Computed values

compound  symmetry  system  measured  method  remark  vacuum work function [eV]
(11-20)-oriented rhombohedral AuSbTe2 surface  R3m  8.3 Å film  -  SCAN  -  5.20
(0001)-oriented hexagonal Ru3W surface  P63/mmc  6.5 Å film  -  DFT-LDA  -  4.92
(11-20)-oriented CoPdO2 delafossite surface  -  8.4 Å film  CoPdO2 (R-3m): work function 7.8 eV (single crystal, (0001) face, scanning tunnelling microscopy)  GGA-PBE  -  4.48
In4Ba  -  (100) surface slab, about 7 Å thick, with Mg for the outermost In  -  GGA-PBE  -  3.36
(11-20)-oriented trigonal Ge3Si2C3 surface  P3m1  6.6 Å film  -  PW91  -  4.37
Co2HfSi2  I4/mmm  (100) surface, 5.5 Å film  -  GGA-PBE  -  4.50
CoCuGeSi  Pmn21  (010) surface, 16.9 Å film  -  DFT-LDA  -  4.98
In6Al  C2/m  (100) surface, 17.5 Å film  -  DFT-LDA  -  4.15
(0 0 1)-oriented fcc Ni surface  -  5.2 Å film  work function 5.22 eV ((001) face)  GGA-PBE  -  4.92
NiFe2  -  (10-10) surface slab, about 10 Å thick ({211} on the underlying cubic axes), with Al for the outermost Fe  -  GGA-PBE  -  4.24
(0 0 1)-oriented rutile-type MoO2 surface  -  4.0 Å film  MoO2 (P21/c): work function 5.9 eV (photoemission spectroscopy)  r²SCAN+rVV10  doubtful  3.42
(0 0 1)-oriented monoclinic ZnMg2 surface  C2/c  7.5 Å film  -  DFT-LDA  -  4.02
NbN  -  (11-20) surface slab, about 8 Å thick, with Zr for the outermost Nb  -  GGA-PBEsol  -  3.65
Sr  Im-3m  (110) surface, 13.2 Å film  Sr (Fm-3m): work function 2.76 eV  PW91  -  2.62
L10 CoPt  P4/mmm  (110) surface, 9.5 Å film  -  rVV10  -  5.32
Mn3Si  Fm-3m  (110) surface, 7.9 Å film  -  RPBE  -  4.48
NbMo  Cmmm  (010) surface, 9.2 Å film  -  AM05  -  4.04
(0 1 0)-oriented monoclinic NbTaCN surface  Cm  7.5 Å film  -  DFT-LDA  -  4.06
(1 0 0)-oriented tetragonal NbTiO4 surface  I-4m2  3.9 Å film  -  HSE03  doubtful: this k-mesh is coarse for a metal  3.87
(1 0 0)-oriented tetragonal CuYAs2 surface  P4/nmm  7.7 Å film  -  r2SCAN meta-GGA  -  4.02
(11-20)-oriented trigonal NiPtRu2 surface  P3m1  4.0 Å film  -  GGA-PBEsol  -  4.84
(1 0 0)-oriented tetragonal Ir2RuSi6 surface  I4/mmm  3.9 Å film  -  GGA-PBEsol  -  4.76
(10-10)-oriented delta-SnAu surface  P63/mmc  15.0 Å film  -  r2SCAN meta-GGA  -  4.31
NiB  -  (001) surface slab, about 9 Å thick, with Al for the outermost B  -  GGA-PBE  -  3.88